Benchmark for ludlamite Fe3(PO4)2·4H2O

Néel temperature. Calculations give 11 K with r2SCAN+U. In the lab it is 15 K (ludlamite).

Volume. Calculations give 9.324 Å³/atom with CHGNet 0.3.0 (machine-learned potential), 9.119 Å³/atom with HSE06, 8.938 Å³/atom with r2SCAN, 8.99 Å³/atom with r2SCAN+U, 8.761 Å³/atom with PBEsol and 8.779 Å³/atom with r2SCAN+rVV10. Experiment gives 8.92 Å³/atom (4 K, diffraction).

Density. Calculations give 3.17 g/cm³ with r2SCAN+U and 3.129 g/cm³ with HSE06. In the lab it is 3.12 g/cm³ (ludlamite, specific gravity), 3.21 g/cm³ (ludlamite, calculated from X-ray cell) and 3.19 g/cm³ (ludlamite).